According to r²SCAN+U, Fe4H3O8 [P1, no. 1] has a cell volume per atom of 9.9 Å³/atom.
When Nb5GaSn2 (I4/mcm) is measured, the volume is 18.13 Å³/atom (diffraction). At the DFT-r2SCAN level, Nb5GaSn2 [I4/mcm] shows a cell volume per atom of 18.4 Å³/atom.
According to HSEsol, MgZn2BeTe4 [P-42m] has a cell volume per atom of 27.6 Å³/atom.
According to DFT-r2SCAN, La3Li3O12W2 [P1, no. 1] has a cell volume per atom of 12.3 Å³/atom.
According to r²SCAN+U, LaMoO3 [Pnma, no. 62] has a cell volume per atom of 13.5 Å³/atom.
According to r²SCAN+rVV10, Br4CuRb [P21/c, no. 14] has a cell volume per atom of 30.9 Å³/atom.
According to DFT-PBE, BaMgS4Sn [Cc, no. 9] has a cell volume per atom of 29.2 Å³/atom.
Experiment gives Ag2HgI2S (Cmc21) a volume of 30.60 Å³/atom (diffraction). According to DFT-r2SCAN, Ag2HgI2S [Cmc21, no. 36] has a cell volume per atom of 31.8 Å³/atom.
At the DFT-r2SCAN level, FeGaO5P [C2/m, no. 12] shows a cell volume per atom of 12.0 Å³/atom.
At the DFT-PBE level, GeLi2MgS4 [Pmn21, no. 31] shows a cell volume per atom of 21.2 Å³/atom.
According to DFT-PBE, B2Cd2Ir5Zn [P4/mbm, no. 127] has a cell volume per atom of 13.8 Å³/atom.
At the DFT-r2SCAN level, zinc metaborate (ZnB2O4) [Pc, no. 7] shows a cell volume per atom of 8.4 Å³/atom.
At the DFT-r2SCAN level, Co2Cu3Y4 [P2/m, no. 10] shows a cell volume per atom of 19.6 Å³/atom.
At the DFT-r2SCAN level, Cs2NaTmO3 [C2/m] shows a cell volume per atom of 22.0 Å³/atom.
At the DFT-r2SCAN level, Cr2Mo2Si2N7 [P-3m1] shows a cell volume per atom of 9.9 Å³/atom.
According to r²SCAN+rVV10, CaP2PbSe6 [P21, no. 4] has a cell volume per atom of 25.4 Å³/atom.
At the DFT-PBE level, ErRuSn [Pnma, no. 62] shows a cell volume per atom of 21.0 Å³/atom.
According to DFT-r2SCAN, ZnCo2S4 [Fd-3m] has a cell volume per atom of 15.7 Å³/atom.
At the DFT-r2SCAN level, ClF2La [Cmcm, no. 63] shows a cell volume per atom of 18.6 Å³/atom.
At the DFT-PBE level, PtSiSr [P63/mmc, no. 194] shows a cell volume per atom of 23.6 Å³/atom.
At the DFT-PBE level, Ba3CrS5 [I4/mcm, no. 140] shows a cell volume per atom of 27.4 Å³/atom.
According to DFT-r2SCAN, Fe3Li2Ni9P3Si4 [P-6, no. 174] has a cell volume per atom of 11.8 Å³/atom.
At the DFT-r2SCAN level, CaPt3S4 [Pm-3n] shows a cell volume per atom of 18.2 Å³/atom.
According to DFT-r2SCAN, As2C2Mn3Th2 [I4/mmm, no. 139] has a cell volume per atom of 17.1 Å³/atom.